{"compound": "InGa5N6", "space_group": "P3m1", "method": "DFT-LDA", "hole mass (harmonic mean over directions) [m_e]": 0.514}
{"compound": "Mg2AsH", "space_group": "P4/mmm", "method": "PET-OMAD-S (machine-learned potential)", "energy of formation [eV per atom]": -0.42}
{"compound": "SbAlO3", "space_group": "P4mm", "method": "rSCAN", "hole mass (harmonic mean over directions) [m_e]": 0.448}
{"compound": "SrGaGeH", "space_group": "P3m1", "system": "-2% biaxial strain in the (10-10) plane", "method": "r2SCAN meta-GGA", "lowest optical phonon at the zone centre (negative if imaginary) [cm⁻¹]": 121.2}
{"compound": "Ag2Sn3", "space_group": "P-3m1", "system": "-3% [11-20] uniaxial strain", "method": "DFT (PBE)", "density of states within about 0.2 eV of the Fermi level [states/eV per atom]": 0.443, "uniaxial stress, positive in tension [GPa]": -0.594}
{"compound": "In2Si2O7", "space_group": "C2/m", "method": "MACE-MPA-0 (machine-learned potential)", "volume [Å³ per atom]": 12.4, "measured": "volume 11.89 Å³/atom (300 K, diffraction)"}
{"compound": "cubic CaF2", "system": "under uniaxial strain of +1.5% in the [110] direction, other dimensions fixed", "method": "PBE+D3(BJ)", "lowest optical phonon at the zone centre (negative if imaginary) [cm⁻¹]": 229.2}
{"compound": "Mg4SnSiO8", "space_group": "F-43m", "method": "rigid-ion Morse (force field)", "remark": "without LO-TO splitting", "top optical phonon [cm⁻¹]": 894}
{"compound": "Hf3Zr2N5", "space_group": "C2/m", "method": "DFT (PBE)", "volume [Å³ per atom]": 11.9}
{"compound": "CsCl-type TiOs", "method": "DFT (PBEsol)", "volume [Å³ per atom]": 14.4, "measured": "volume 14.61 Å³/atom (diffraction)"}
{"compound": "In6CrO12", "space_group": "R-3", "method": "SCAN", "volume [Å³ per atom]": 11.9}
{"compound": "Li2CdVF7", "space_group": "Imma", "method": "PBE+U", "volume [Å³ per atom]": 13.0}
{"compound": "orthorhombic PVO4", "space_group": "Cmcm", "system": "ferromagnetically ordered", "method": "DFT (PBEsol)", "lattice constant a [Å]": 5.207, "lattice constant b [Å]": 7.813, "lattice constant c [Å]": 6.277, "density [g/cm³]": 3.796, "mean distance to the nearest neighbour [Å]": 1.607, "measured": "PVO4 (Cmcm): a = 5.232, b = 7.774, c = 6.285 Å (diffraction, on the paper's own axes)"}
{"compound": "La2GeI2", "space_group": "R-3m", "method": "rev-vdW-DF2", "energy of formation [eV per atom]": -1.49}
{"compound": "Pb3Sn", "space_group": "P-4m2", "method": "r²SCAN+SOC", "remark": "doubtful", "mean Fermi velocity [10⁵ m/s]": 6.824}
{"compound": "Cs2Pb2Cl3Br3", "space_group": "P4mm", "method": "r²SCAN+rVV10+SOC", "remark": "doubtful: it includes the strain energy of another functional's geometry", "energy relative to the P-4m2 order [meV/atom]": -0.583}